Computed values

Compound; Symmetry; Case; observed; Functional; Remark; Result
zircon-type ScPO4; I41/amd; (110) surface, 9.4 Å film; -; GGA-PBE; -; conduction band minimum below the vacuum level 3.75 eV
YAlGe; #63; -; volume = 20.31 Å³/atom (diffraction); PET-OMat-S (machine-learned potential); -; volume per atom 20.5 Å^3/atom
TaIrS4; #31; -; -; PET-OMat-S+D3(BJ) (machine-learned potential); without LO-TO splitting; top zone-centre optical mode 415 cm⁻¹
YSc2Al2N5; #12; -; -; SevenNet-0 (machine-learned potential); -; volume per atom 11.2 Å^3/atom
WSiC2; #156; (11-20) surface plane, 4.6 Å film; -; r2SCAN+rVV10; -; E_surf 2.42 J m⁻²
ZrTiSi2; #26; -; -; r²SCAN; -; "length of lattice vector a 3.716 Å; cell length b 10.30 Å; lattice parameter c 6.798 Å"
K2MgZnF6; #225; -; -; r2SCAN+D3(BJ); -; compression modulus 84 GPa
CdSnSb2; #160; (11-20) surface plane, 9.3 Å film; -; GGA-PBEsol; -; "nearest-neighbor distance averaged over all atoms 2.775 Å; slab thickness d between the centres of the outermost atoms 8.027 Å; smallest interatomic separation 2.729 Å"
FeSi-type PtGa; -; -; -; r²SCAN; -; volume per atom 14.9 Å^3/atom
RhCo; #187; substitutional Fe impurity at the Co site (Fe_{Co}), 1 in 18; -; r²SCAN; -; "DOS within ~0.4 eV of EF 0.823 states/eV per atom; near-EF spin polarization -40.30 %; total magnetic moment per cell 49.83 μ_B; largest local spin magnetic moment μ_spin 3.207 μ_B"
InGaAlAs3; Imm2; neutral As vacancy (next to 2 Al and 2 In), 30-atom cell, from the pure elements; -; MACE-MPA-0 (machine-learned potential); -; E_f 2.31 eV
BiSbSeTe2; #8; -; -; PET-OMat-S (machine-learned potential); -; "VRH shear modulus G 6.06 GPa; VRH Young's modulus 14.67 GPa"